Computed values

crystal & space group & system & method & remark & result & measured \\
\hline
Mg4IrCu3 & P4/mmm & - & MS0 & doubtful: it includes the strain energy of another functional's geometry & formation energy per atom -0.2 eV/atom & - \\
Zn2SrMgO4 & #121 & - & DD-PBE0 & - & calculated minimum direct energy gap 3.804 eV & - \\
InGaSb2 & P-4m2 & +5.4% shear strain between [110] and [001] & SOGGA & - & softest optical mode frequency at q = 0 (negative if unstable) 31.33 cm-1 & - \\
LiAsSe2 & #160 & - & PET-OMAD-S (machine-learned potential) & - & single-crystal elastic constant C11 89.35 GPa; single-crystal elastic constant C12 31.58 GPa; single-crystal elastic constant C13 19.18 GPa; single-crystal elastic constant C33 91.86 GPa; single-crystal elastic constant C44 -3.89 GPa & - \\
NiRu5 & #187 & - & HSE06 hybrid DFT & - & average volume per atom 13 A^3/atom & - \\
CuAu2SbSe4 & #121 & pressure: 1 GPa & r2SCAN meta-GGA & - & ΔV/V -1.524 % & - \\
chalcopyrite cadmium silicon diarsenide & #122 & - & GLLB-SC & - & calculated band-gap energy 1.3 eV & band gap = 1.55 eV (chalcopyrite, at Γ) \\
CaSr7As4 & #160 & - & PET-MAD-S 1.6 (machine-learned potential) & - & single-crystal elastic constant C44 13.35 GPa; Poisson's ratio (Hill) 0.224; polycrystalline longitudinal sound velocity 3.843 km s⁻¹; polycrystalline transverse sound velocity 2.292 km s⁻¹; Debye characteristic temperature from elastic data 215.4 K & - \\
Hf3CP2 & #71 & - & DFT (PBEsol) & - & average volume per atom 16 A^3/atom & - \\
lonsdaleite (carbon) & - & - & DFT (PBEsol) & - & average volume per atom 6 A^3/atom & volume = 5.56 Å³/atom (diffraction) \\
α-quartz silicon(IV) oxide & - & pressure: 1.5 GPa & r2SCAN meta-GGA & - & ΔV/V -3.542 % & - \\
ZrO2 & Pbca & - & PET-OMat-S (machine-learned potential) & - & average volume per atom 14 A^3/atom & ZrO2 (P21/c): volume = 11.88 Å³/atom (diffraction) \\
AlGaMgSeS2Te & #1 & - & DFT (PBEsol) & - & mean high-frequency relative permittivity 6.253; n_avg (long-wavelength limit, mean over directions) 2.501 & - \\
Sc2Ni2Si & Immm & - & r2SCAN meta-GGA & - & a-axis lattice constant 3.909 angstrom; b 4.971 angstrom; cell length c 7.856 angstrom; mass per unit volume 5.120 g/cm3; average nearest-neighbor distance 2.483 angstrom; shortest Ni nearest-neighbour distance 2.338 angstrom & - \\
hexagonal SnFe3 & - & uniaxial strain ε = +0.5% along [1-100] & r2SCAN meta-GGA & - & a-axis lattice constant 5.500 angstrom; cell length c 4.348 angstrom; mass per unit volume 8.374 g/cm3; average nearest-neighbor distance 2.543 angstrom; shortest Sn nearest-neighbour distance 2.741 angstrom; first-shell Sn bond distance (max.) 2.784 angstrom & unstrained SnFe3 (Ni3Sn type (D0_19), P63/mmc): a = 5.458, c = 4.361 Å (X-ray diffraction) \\
Al2In2AsSb3 & #160 & - & r2SCAN meta-GGA & - & softest optical mode frequency at q = 0 (negative if unstable) 33.19 cm-1; mean κ_lat (T = 300 K) 15.49 W/mK; 300 K lattice thermal conductivity (LTC) transverse to the c axis 17.73 W/mK; phonon thermal conductivity along the c-axis at 300 K 11.03 W/mK; isotropic average of the lattice thermal conductivity tensor at 300 K in the absence of isotopic disorder 15.63 W/mK & - \\
Cd2Si2PSb3 & #5 & - & r2SCAN meta-GGA & without LO-TO splitting & highest phonon wavenumber at q = 0 (without LO–TO splitting) 428 cm-1 & - \\
AlCaSb & #139 & - & LAK & doubtful: it includes the strain energy of another functional's geometry & formation energy per atom -0.4 eV/atom & - \\
Ru2Ir & #71 & - & r2SCAN-L & - & formation energy per atom 0.0 eV/atom & - \\
In2Ga2P2SbAs & P2 & - & MACE-MPA-0 (machine-learned potential) & - & average volume per atom 27 A^3/atom & - \\
SiGe4C & P3m1 & - & HSE06 hybrid DFT & without LO-TO splitting & highest phonon wavenumber at q = 0 (without LO–TO splitting) 660 cm-1 & - \\
CoPtCu10 & C2/m & - & PBEsol+SOC & - & density of electronic states g(E) within roughly 0.4 eV on either side of the Fermi level 0.576 states/eV per atom; maximum local spin moment 1.377 Bohr magnetons; largest absolute orbital contribution to an atom's magnetic moment 0.134 Bohr magnetons & - \\
Mg2CdO3 & #164 & - & r2SCAN meta-GGA & - & mass per unit volume 5.486 g/cm3; average nearest-neighbor distance 2.156 angstrom; a-axis lattice constant 3.078 angstrom; cell length c 7.711 angstrom; mean bond length between the Cd site and its 6 nearest neighbours 2.333 angstrom & - \\
Cs2TiI2Br4 & I4/mmm & - & DFT-LDA & - & formation energy per atom -1.7 eV/atom & - \\